trigonal K2SnF6 (space group P-3m1) by r²SCAN -> density 3.76 g/cm³, energy above competing phases -68 meV/atom, cohesive energy 4.13 eV/atom
MgCd2P2 (space group P-3m1), carriers: electrons by a model fitted to full electron-phonon transport (PBEsol, on bands fitted to HSE06's) -> best power factor with electrons, as a mean over directions, by a model fitted to full matrix elements 30 μW/(cm K²)
cubic CuS (space group F-43m) by GGA-PBEsol -> logarithmic mean energy of the phonons that couple 13.1 meV, London penetration depth without defects 41 nm, coherence length without defects 309 nm, spread of the superconducting gap over the Fermi surface 33 %, product of λ and the phonons' mean square energy 255 meV²
rhombohedral Rb2LiGaF6 (space group R-3m), temperature: 300 by Boltzmann equation in PET-MAD, on a structure that the potential relaxed and DFT didn't -> mean lattice thermal conductivity at 300 K by the Boltzmann equation in a learned potential 1.38 W/(m K), lattice thermal conductivity in its best direction at 300 K by the Boltzmann equation in a learned potential 1.42 W/(m K), lattice thermal conductivity in its worst direction at 300 K by the Boltzmann equation in a learned potential 1.30 W/(m K), ratio of the best direction's lattice thermal conductivity to the worst's at 300 K by the Boltzmann equation in a learned potential 1.09, mean lattice thermal conductivity with one isotope of each element at 300 K by the Boltzmann equation in a learned potential 1.38 W/(m K), mean width of the phonons, as a share of their frequency, at 300 K by the Boltzmann equation in a learned potential 7.5 %
orthorhombic Na2GeSeCl2 (space group Pmn21) by r2SCAN+rVV10 -> energy above competing phases 48 meV/atom
hexagonal KMg3In2 (space group P6/mmm) by r²SCAN -> net moment 0.00 μB/atom
hexagonal PrRh3B2 (space group P6/mmm) by PBEsol, from the Fermi surface -> mean plasma frequency 4.89 eV
α-MoSi2 (space group I4/mmm) by r2SCAN+rVV10 -> volume 13.3 Å³/atom; vs measured: volume = 13.42 Å³/atom (diffraction)
Zr2VO5(PO4) (space group Aem2) by r²SCAN -> density 3.73 g/cm³, energy above competing phases 8 meV/atom, cohesive energy 6.54 eV/atom
orthorhombic CsI3 (space group Pnma) by r²SCAN -> volume 50.0 Å³/atom; vs measured: volume = 47.45 Å³/atom (diffraction)
tetragonal HfTe (space group P4/nmm), wavelength: 633, thickness: 10 by r2SCAN+D4, for the best-conducting or the mean polarisation -> energy of the lowest plasmon for the best-conducting or the mean polarisation 18.52 eV
Ti2O3(OH)2·2H2O (space group C2/m) by r2SCAN+rVV10 -> energy of formation -1.97 eV/atom